Formula  Space group  System  Method  Remark  Result  expt.
orthorhombic iron tetraboride  -  +3% strain along [010], no Poisson relaxation  DFT-PBEsol  -  density of states within about 0.2 eV of the Fermi level 0.352 states/eV per atom; energy relative to the unstrained cell 13.91 meV/atom; uniaxial stress, positive in tension 20.79 GPa  -
NbC2  P6/mmm  -  HSEsol  -  calculated band gap 0.00 eV  -
trigonal InAl5N2As4  P3m1  -  DFT-r2SCAN  -  density 4.162 g/cm³; mean distance to the nearest neighbour 2.235 Å; lattice constant a 3.753 Å; lattice constant c 18.89 Å; mean distance from the N site to its 4 nearest neighbours 2.169 Å  -
hexagonal lanthanum oxide  -  +1% uniaxial strain parallel to [11-20]  DFT-PBEsol  doubtful  hole mass (harmonic mean over directions) 1.519 m_e  -
trigonal Sn4HfSe7Te3  P3m1  -  rev-vdW-DF2  -  volume 27.8 Å³/atom  -
tetragonal PdIr4Hf5  P4/mmm  -  PET-MAD-S 1.6 (machine-learned potential)  without LO-TO splitting  highest zone-center phonon frequency 166 cm-1  -
ScAlO3  R-3c  -  DFT-r2SCAN  -  hole mass (harmonic mean over directions) 0.935 m_e  -
orthorhombic C3H3BrO2  Cmc21  at 3 GPa  HSE06+D3  -  longest distance from H to its first shell of neighbours 1.097 Å; change in volume -14.30 %  -
tetragonal TiHgCu2S4  I-42m  +2.25% strain along [100], no Poisson relaxation  DFT-PBEsol  doubtful: the gap is so narrow that the bands may be inverted  hole mass (harmonic mean over directions) 0.930 m_e  -
rhombohedral In2BaO4  R-3m  [1-100], [11-20] shear strain component = +3.6%  HSE06+D3  -  calculated band gap 2.39 eV  unstrained In2BaO4 (monoclinic, P21/c): band gap 2.8 eV (powder, diffuse reflectance)
tetragonal PbPt6Cr  P4/mmm  -  DFT-PBEsol  -  density 18.96 g/cm³; mean distance to the nearest neighbour 2.732 Å; lattice constant a 3.956 Å; lattice constant c 8.000 Å; mean distance from the Pb site to its 12 nearest neighbours 2.878 Å  -
tetragonal Zn6HgTe7  I-4m2  -  MACE-MPA-0 (machine-learned potential)  without LO-TO splitting  highest zone-center phonon frequency 178 cm-1  -
orthorhombic potassium aluminate  -  -  DFT (LDA)  doubtful  hole mass (harmonic mean over directions) 3.256 m_e  -
trigonal CoRuAcO6  P312  -3% (10-10) biaxial strain, out-of-plane dimension fixed  DFT-r2SCAN  -  density of states within about 0.2 eV of the Fermi level 0.347 states/eV per atom; spin polarisation near the Fermi level 99.98 %; largest spin moment on one atom 1.622 μB; energy relative to the unstrained cell 25.71 meV/atom; mean in-plane stress, positive in tension -10.66 GPa  -
trigonal Al2NbZr3C2  P-3m1  P-3m1 chemical order, 17% hetero-pairs  WC  doubtful: it includes the strain energy of another functional's geometry  energy relative to the P3m1 order 0.111 meV/atom  -
orthorhombic ZnNa2Br4  Cmmm  biaxially strained by +2% in the (001) plane  DFT-r2SCAN  doubtful  hole mass (harmonic mean over directions) 1.174 m_e  -
rock-salt sodium fluoride  Fm-3m  biaxially strained by -0.8% in the (001) plane  SevenNet-l3i5 (machine-learned potential)  -  energy relative to the unstrained cell 0.515 meV/atom; mean in-plane stress, positive in tension -0.810 GPa  -
orthorhombic Al8Cu3NiRu4  Amm2  biaxially strained by +0.5% in the (010) plane  DFT-r2SCAN  -  calculated band gap 0.00 eV  -
trigonal VCrRbCl6  P-31c  -  DFT-PBEsol  -  largest spin moment on one atom 2.923 μB  -
tetragonal Ga4Pb4GeS12  P-421c  -  DFT-PBEsol  -  volume 23.0 Å³/atom  volume 23.43 Å³/atom (293 K, diffraction)
monoclinic InCs2Sb  P21/m  +0.5% uniaxial strain parallel to [010]  DFT-HSE06  -  calculated smallest direct gap 0.799 eV; hole mass (harmonic mean over directions) 1.269 m_e; energy relative to the unstrained cell 0.104 meV/atom; uniaxial stress, positive in tension 0.133 GPa  -
NbHfCN  R3m  -  DFT-PBEsol  -  volume 11.3 Å³/atom  -
Co4Ni3Ru  P2/m  -  MACE-MPA-0 (machine-learned potential)  -  shear modulus (Hill average) 115.6 GPa; Young's modulus (Hill average) 295.6 GPa; Poisson's ratio (Hill average) 0.278; longitudinal speed of sound in a polycrystal 6.362 km/s; transverse speed of sound in a polycrystal 3.526 km/s; elastic Debye temperature 518.9 K  -
orthorhombic NbScBa2O6  Amm2  biaxially strained by -3% in the (010) plane  DFT-PBEsol  -  energy relative to the unstrained cell 25.49 meV/atom; mean in-plane stress, positive in tension -10.04 GPa  -
LiVPO5  C2/m  -  DFT-PBEsol  -  largest spin moment on one atom 0.978 μB; energy relative to the Pnma structure 74.85 meV/atom  -
triclinic Rb2TeSeS4  P1  -  DFT-PBEsol  doubtful  hole mass (harmonic mean over directions) 1.254 m_e  -
InAl7As7Bi  Cm  -  PET-OMat-S (machine-learned potential)  without LO-TO splitting  highest zone-center phonon frequency 365 cm-1  -
Pt2Sn3  P21/m  +3% biaxial strain in the (010) plane  BEEF-vdW  -  density of states within about 0.2 eV of the Fermi level 0.408 states/eV per atom; energy relative to the unstrained cell 10.08 meV/atom; mean in-plane stress, positive in tension 2.192 GPa  -
monoclinic RhCs3ClF5  Cm  -  r²SCAN+SOC  doubtful  mean electron effective mass 4.20 m_e  -
PdNi2Cu2In  P3m1  -  SevenNet-l3i5 (machine-learned potential)  -  formation energy -0.05 eV/atom  -
monoclinic Ag2Rb5KBr4  C2/m  -0.75% uniaxial strain parallel to [100]  MACE-MPA-0 (machine-learned potential)  -  energy relative to the unstrained cell 0.078 meV/atom; uniaxial stress, positive in tension -0.075 GPa  -
tetragonal PtIrFe6Ti8  I4/mmm  biaxially strained by -3% in the (110) plane  DFT-PBEsol  -  density of states within about 0.4 eV of the Fermi level 0.821 states/eV per atom; energy relative to the unstrained cell 27.17 meV/atom; mean in-plane stress, positive in tension -10.10 GPa  -